Simulation summary

Q: What does r²SCAN give for a (100)-oriented surface of YAlGeO₅ (Pbam, orthorhombic)?
A: The surface energy is 1.6 J/m².

Q: What does Boltzmann transport with scattering in proportion to the density of states (r2SCAN's bands fitted to HSE06's, with spin-orbit coupling) give for Bi₄Te₃Se₃ (R3m, rhombohedral) (temperature: 600, bands: hse06)?
A: The Seebeck coefficient without doping at 600 K, with scattering in proportion to the density of states is -136 μV/K.

Q: What does HSE give for hafnium tungstate (P-3m1, trigonal)?
A: The net magnetic moment is 0.0 μB per atom.

Q: What does r²SCAN give for Mn4Al3 (C2/m)?
A: The largest atomic moment is 3.48 μB, the magnetisation is 0.00 T, the size of the spin polarisation at Fermi level is 0.00 % and the lead of parallel spins over the best other order is -87 meV per magnetic atom.

In the lab, SrGeO3 (C2/c) shows a volume of 15.91 Å³/atom (293 K, diffraction).
Q: What does r²SCAN give for SrGeO3 (P-1)?
A: The volume is 15 Å³ per atom.

Q: What does r2SCAN+rVV10 give for MgHfN₂ (I4₁/amd, tetragonal)?
A: The volume is 11 Å³ per atom.

Q: What does HSE06 with spin-orbit coupling where it matters, averaged at 300 K, over all directions give for AgAlTe2 (I-42d) (carriers: holes)?
A: The mean hole mass in HSE06 is 0.51 mₑ.

Q: What does r²SCAN give for potassium tetraselenoantimonate (R3c, rhombohedral)?
A: The electronic permittivity by r2SCAN is 4.41.

Task: estimate the HSE result for HgGa₄Sb₄Te (R3m, rhombohedral).
Answer: calculated band gap 0.6 eV

Task: estimate the r²SCAN result for a (010)-oriented surface of Ca₃Bi₄ (Cmcm, orthorhombic).
Answer: work function 4.1 eV

Task: estimate the r²SCAN result for Sc₂Rh₃In (P-3m1, trigonal).
Answer: root-mean-square Fermi velocity 3.95 10⁵ m/s, plasma frequency along a 2.17 eV, plasma frequency along b 2.17 eV and plasma frequency along c 2.06 eV

Task: estimate the Meep, on r2SCAN result for SrAg₃O₄ (Pm-3n, cubic).
Answer: wire-grid extinction ratio at 248 nm 19.5 dB and wire-grid transmittance at 248 nm 49 %

Task: estimate the r²SCAN result for TiV₃ (Fm-3m, cubic).
Answer: shear modulus 52 GPa and Young's modulus 133 GPa

Q: What does r2SCAN, quasi-harmonic to first order give for Y₂CdN (Cmcm, orthorhombic)?
A: The mean linear thermal expansion at 300 K by r2SCAN is 11.15 10⁻⁶/K, the mean linear thermal expansion from 300 to 1000 K by r2SCAN is 12.0 10⁻⁶/K, the mean Grüneisen parameter at 300 K by r2SCAN is 1.48 and the thermal pressure coefficient at 300 K by r2SCAN is 2.81 MPa/K.

Task: estimate the r2SCAN with the gap of HSE06, with independent particles result for N-phase sodium niobate.
Answer: highest principal long-wave refractive index 2.15 and energy of the single oscillator that stands for its dispersion 7.6 eV

Task: estimate the r2SCAN+rVV10 result for SiSe (Pnma).
Answer: volume 22 Å³ per atom

Q: What does r2SCAN with independent particles and HSE06's gap, at 589 nm give for alpha-bismuth tantalate?
A: The birefringence at 589 nm, if that lies below the direct gap is 0.037 and the refractive index at 589 nm, if that lies below the direct gap is 2.29.

Task: estimate the Boltzmann equation in the hybrid HSE06 result for CaCd₄O₅ (P-6m2, hexagonal).
Answer: ratio of the best direction's lattice thermal conductivity to the worst's at 300 K by the Boltzmann equation in HSE06 1.53, lattice thermal conductivity in its worst direction at 300 K by the Boltzmann equation in HSE06 9.24 W/(m K), mean width of the phonons, as a share of their frequency, at 300 K by the Boltzmann equation in HSE06 3.38 % and mean lattice thermal conductivity in HSE06 at 300 K 10.9 W/(m K)

Q: What does r²SCAN give for a (20-21)-oriented surface of Gd₃ZnAlS₇ (P6₃, hexagonal)?
A: The surface energy is 0.7 J/m².

Q: What does Boltzmann equation in r2SCAN+U give for Zn₂Mo₃O₈ (P6₃mc, hexagonal)?
A: The share of the lattice thermal conductivity that is tunnelling between modes in r2SCAN+U at 300 K is 3.37 %, the ratio of the best direction's lattice thermal conductivity to the worst's at 300 K by the Boltzmann equation in r2SCAN+U is 1.60, the lattice thermal conductivity in its worst direction at 300 K by the Boltzmann equation in r2SCAN+U is 7.12 W/(m K), the mean width of the phonons, as a share of their frequency, in r2SCAN+U at 300 K is 1.3 % and the mean lattice thermal conductivity at 300 K by the Boltzmann equation in r2SCAN+U is 9.95 W/(m K).

Task: estimate the r2SCAN+U result for a (0001)-oriented surface of Mg₂Ti₃O₈ (P6₃mc, hexagonal) (remark: may be polar).
Answer: surface energy 1.2 J/m²

Task: estimate the r2SCANh result for CuInTeS (I2₁2₁2₁, orthorhombic).
Answer: calculated least direct gap 0.85 eV, calculated band gap with spin-orbit coupling 0.73 eV, density 5.51 g/cm³ and energy above competing phases 50 meV/atom

Q: What does HSE give for CaFeF₅ (P2₁/c, monoclinic)?
A: The calculated band gap is 5.1 eV.

Task: estimate the r2SCAN+rVV10 with independent particles and HSE06's gap result for InGaO₃ II.
Answer: Abbe number 30.8, spread of the onset of absorption between polarisations 0.58 eV, electronic permittivity by independent particles 3.75, limiting solar efficiency of a film 500 nm thick 0.7 % and absorption coefficient at 589 nm 0.00 per μm

Task: estimate the r²SCAN result for YTa₂N₄ (Pnma, orthorhombic).
Answer: volume 12 Å³ per atom

Q: What does Boltzmann equation in r2SCAN+rVV10, with As's mass set to 121.8 give for BeCdSn₂As₄ (I-42m, tetragonal) (temperature: 300, mass of: As, mass: 121.8)?
A: The mean lattice thermal conductivity at 300 K by the Boltzmann equation in r2SCAN, with one element's mass changed is 13.38 W/(m K), the lattice thermal conductivity in its best direction at 300 K by the Boltzmann equation in r2SCAN, with one element's mass changed is 14.09 W/(m K), the lattice thermal conductivity in its worst direction at 300 K by the Boltzmann equation in r2SCAN, with one element's mass changed is 11.95 W/(m K), the ratio of the best direction's lattice thermal conductivity to the worst's at 300 K by the Boltzmann equation in r2SCAN, with one element's mass changed is 1.18, the mean lattice thermal conductivity with one isotope of each element at 300 K by the Boltzmann equation in r2SCAN, with one element's mass changed is 13.60 W/(m K) and the mean width of the phonons, as a share of their frequency, at 300 K by the Boltzmann equation in r2SCAN, with one element's mass changed is 0.66 %.

Q: What does r²SCAN give for Y2SbTe (P4/mmm)?
A: The density is 6.00 g/cm³, the energy above competing phases is 7 meV/atom, the cohesive energy is 4.77 eV/atom and the states at Fermi level is 0.36 per eV per atom.

Q: What does r²SCAN give for a (100)-oriented surface of RbAu₃Cd₅ (Cmcm, orthorhombic)?
A: The work function is 3.8 eV.

Task: estimate the perturbation theory (r2SCAN) result for sulvanite Cu₃NbTe₄.
Answer: electronic permittivity, as AMSET was given it 9.4

Q: What does vdW-DF-cx give for GeSbTe3 (R-3)?
A: The formation energy is -0.1 eV per atom.

Task: estimate the r²SCAN result for BeSiP2 (I-42d).
Answer: density 2.47 g/cm³ and energy above competing phases -156 meV/atom

Task: estimate the HSE06+D3 result for AgHg₂InTe₄ (I-42m, tetragonal).
Answer: calculated band gap 0.6 eV